## Ta₂Nb₂CN in P3m1, No. 156, biaxial ε_∥ = +1%, (0001) plane
r2SCAN+SOC results
N(E) within ~0.2 eV of E_F: 0.377 states/eV per atom
energy relative to the unstrained structure: 3.835 meV atom⁻¹
mean biaxial stress (tension positive): 4.491 GPa

## Sc2AuAg in P4/mmm
MACE-MPA-0 (machine-learned potential) results
E_form: -0.55 eV atom⁻¹

## Nb₅WC₃N₃ in P3m1, No. 156
PET-OMAD-S (machine-learned potential) results
C44: 158.8 GPa
ν_VRH: 0.267
longitudinal wave velocity of the polycrystalline aggregate: 7.470 km/s
polycrystalline shear wave velocity: 4.211 km/s
Debye temperature (elastic): 635.7 K

## Be₃CdSe₂Te₂ in C2, No. 5
GGA-PBEsol results
⟨ε_∞⟩: 7.417
polarization-averaged long-wavelength refractive index: 2.724

## B₅N₄P in I4̄, No. 82, uniaxial strain ε = +1.6% along [001]
SOGGA11-X results
calculated lowest direct band-gap energy E_dir: 6.717 eV

## Sc₂RuCo in P4/mmm, No. 123
GGA-PBEsol results
remark: without LO-TO splitting
ω_max(Γ): 321 cm^-1

## Cd₂YSbO₆ in R3, No. 146
vdW-DF-cx results
E_form: -2.08 eV atom⁻¹

## germanium disulphide in P2₁/c, No. 14
r2SCAN+D3(BJ) results
cell volume per atom: 24.3 Å3/atom
observed: GeS2 (I-42d): volume 22.88 Å³/atom (diffraction)

## BaSnS₃ in R3̄c, No. 167
r2SCAN+D3(BJ)-ATM results
calculated band gap: 0.45 eV

## CaMgSn₂O₆ in Imm2, No. 44
GGA-PBEsol results
calculated band gap: 1.84 eV

## NaCdBi in F4̄3m, No. 216
GGA-PBEsol results
cell volume per atom: 29.3 Å3/atom

## RbKNaAs in P6₃mc, No. 186
LDA results
remark: without LO-TO splitting
ω_max(Γ): 168 cm^-1

## ordered La₂Se₂.₅S₀.₅ in Pm, No. 6
r²SCAN results
remark: without LO-TO splitting
ω_max(Γ): 278 cm^-1

## Hf₃Se₂ in I4/mmm, No. 139, +1.5% uniaxial deformation along [110], cell otherwise fixed
HSE06+D3(BJ) results
calculated band gap: 0.00 eV

## IrPdCuAl in F-43m
GAM results
N(E) within ~0.2 eV of E_F: 0.382 states/eV per atom
mean Fermi speed: 5.313 10⁵ m/s
shear modulus (VRH average): 90.15 GPa
Young's modulus E in the Hill approximation: 230.6 GPa
C11: 241.4 GPa
C12: 140.1 GPa

## InGaO₃ in Cmc2₁, No. 36, uniaxial strain ε = +1.5% along [100]
rVV10 results
cell volume per atom: 12.9 Å3/atom
observed: unstrained InGaO3 (P63/mmc): volume 11.42 Å³/atom (diffraction)

## tetragonal PdO in P42/mmc, +3% uniaxial strain along [001], other dimensions held
OFR2 results
energy relative to the unstrained structure: 11.16 meV atom⁻¹
uniaxial stress (+ tensile, − compressive): 9.602 GPa

## LaMo₂Si₂C in P4/mmm, No. 123
GGA-PBEsol results
softest optical mode frequency at q = 0 (negative if unstable): 128.3 cm^-1

## Ti₃STe₅ in P3m1, No. 156
rVV10 results
N(E) within ~0.2 eV of E_F: 0.533 states/eV per atom
shear modulus (VRH average): 18.28 GPa
Young's modulus E in the Hill approximation: 46.14 GPa
C11: 81.99 GPa
C12: 23.22 GPa
C13: 16.75 GPa

## ordered Rb₂Se₀.₅Te₀.₅ in R3̄m, No. 166, biaxial ε_∥ = -1.2%, (112̄0) plane
r²SCAN results
energy relative to the unstrained structure: 0.949 meV atom⁻¹
mean biaxial stress (tension positive): -0.267 GPa

## Ca2IrPt3 in R-3m
HSE results
cell volume per atom: 18.4 Å3/atom

## La2Ga2O2Se3S in Pmc21
GGA-PBEsol results
calculated lowest direct band-gap energy E_dir: 1.595 eV

## ordered PbSe₁.₅S₀.₅ in Fmm2, No. 42
HSE results
E_form: -0.34 eV atom⁻¹

## strontium dioxide in Cmcm, No. 63, +2.25% uniaxial deformation along [001], cell otherwise fixed
GW (G₀W₀@HSE06) results
calculated lowest direct band-gap energy E_dir: 6.242 eV